Computed values

According to PET-OMat-S (machine-learned potential), Zn2ZrTiO6 (space group C2/m) has a volume of 12.8 Å³/atom.

At the PBEsol level, SrCaTa2O6 (space group Imm2) ((001) plane strained biaxially by -3.6%) shows a volume of 12.1 Å³/atom.

Experiment gives Al2Cu (I4/mcm) a volume of 14.96 Å³/atom (diffraction). At the EAM (force field) level, Al2Cu (space group P-3m1) shows a volume of 13.8 Å³/atom.

Experimentally, unstrained BaGe (Cmcm) has a volume of 32.45 Å³/atom (diffraction). At the PBEsol level, barium monogermanide (space group Cmcm) (uniaxial [001] strain of +2%) shows a volume of 32.3 Å³/atom.

According to PBE, pyrite-type zinc diselenide (space group Pa-3) has a volume of 21.5 Å³/atom.

At the PBE level, ordered Mg0.8Cd0.2S (space group R3m) shows a volume of 23.6 Å³/atom.

According to rev-vdW-DF2, InB5N6 (space group Cm) has a volume of 8.9 Å³/atom.

According to MACE-MPA-0 (machine-learned potential), Mn2Co3Ni3 (space group P-4m2) (+1% uniaxial strain along [001]) has a volume of 11.4 Å³/atom.

According to PET-OMat-S (machine-learned potential), MnFeNi6 (space group P4/mmm) (+1.6% biaxial strain in the (001) plane) has a volume of 11.3 Å³/atom.

According to r²SCAN, NbWCN (space group Pmma) has a volume of 10.5 Å³/atom.

In experiments on BiVO4 (Pbcn), the volume is 13.51 Å³/atom (diffraction). According to PBE, BVO (space group Cmmm) has a volume of 13.1 Å³/atom.

At the LDA level, ordered Sn0.5Si0.5O2 (space group C2) (uniaxial [010] strain of +1.6%) shows a volume of 15.7 Å³/atom.

At the PBE level, Ta2Mo2CN3 (space group P4/mmm) (8 GPa) shows a volume of 10.3 Å³/atom.

At the PBE+D3(BJ) level, AlB3N4 (space group Imm2) shows a volume of 9.8 Å³/atom.

Experiment gives unstrained SiC (51-layer polytype, R3m) a volume of 10.34 Å³/atom (diffraction). According to SevenNet-0 (machine-learned potential), 4H-silicon carbide ((0001) plane strained biaxially by +4.5%) has a volume of 11.2 Å³/atom.

At the LDA level, Cd4MgS3Te2 (space group I4mm) shows a volume of 22.2 Å³/atom.

Experiment gives La2O3 (Ia-3) a volume of 18.62 Å³/atom (diffraction). According to CHGNet 0.3.0 (machine-learned potential), hexagonal lanthana has a volume of 16.7 Å³/atom.

At the PBE level, TiSi2O6 (space group C2) shows a volume of 14.2 Å³/atom.

According to MACE-MPA-0 (machine-learned potential), MnFe3 (space group P-6m2) has a volume of 10.3 Å³/atom.

According to r²SCAN, LaYAl2O6 (space group R32) (uniaxial [11-20] strain of +3.6%) has a volume of 10.8 Å³/atom.

According to PBEsol, Sn2SiGeO8 (space group Pmmm) (+2% biaxial strain in the (001) plane) has a volume of 10.9 Å³/atom.

According to PBE, Sr3Ti2NbO9 (space group P4/mmm) has a volume of 12.7 Å³/atom.

As measured, unstrained KTaO3 (Pm-3m) has a volume of 12.69 Å³/atom (298 K, diffraction). At the PBEsol level, KTaO3 (space group Pm-3m) (-1.6% biaxial strain in the (001) plane) shows a volume of 12.4 Å³/atom.

According to LDA, In4ClI3 (space group P3m1) has a volume of 32.5 Å³/atom.